DFT results

TlF, sheet / GGA-PBE / calculated E_gap 3.62 eV
(100) PdAu surface [No. 129], 8.6-Å-thick slab / LDA / calculated E_gap 0.00 eV
(110) Cs3BrI2 surface [No. 123], 6.3-Å-thick slab / HSE06@PBE / calculated E_gap 4.59 eV
(100) rutile-type SiO2 surface, 8.4-Å-thick slab / vdW-DF-cx / calculated E_gap 4.78 eV [experiment: bulk SiO2 (P42/mnm): optical gap = 8.75 eV (single crystal, 290 K, optical absorption threshold)]
(100) tetragonal ZrO2 surface, 9.0-Å-thick slab / HSE06@PBE / calculated E_gap 4.89 eV [experiment: bulk ZrO2 (tetragonal, P42/nmc): band gap = 5.8 eV]
(11-20) In2NSb surface [No. 160], 3.9-Å-thick slab / GGA-PBE / calculated E_gap 1.09 eV
ordered MgCl0.5Br1.5 [No. 10] / PBE+D3(BJ) / calculated E_gap 4.60 eV
brucite MgH2O2 [No. 164] / HSE06@PBE / calculated E_gap 6.31 eV